Simulation summary

Formula	Space group	Method	Atomic volume [Å^3/atom]	measured
hexagonal Co$_3$PdSb$_4$	P6$_3$/mmc, hexagonal	r2SCAN	17.7	-
BaN2	P42/mnm	r2SCAN	20.0	BaN2 (C2/c): volume 18.39 Å³/atom (295 K, diffraction)
SrPb₃YbSnTe₆	P3m1	r²SCAN+rVV10	33.9	-
Pt2WO5	Cm	r2SCAN	13.7	-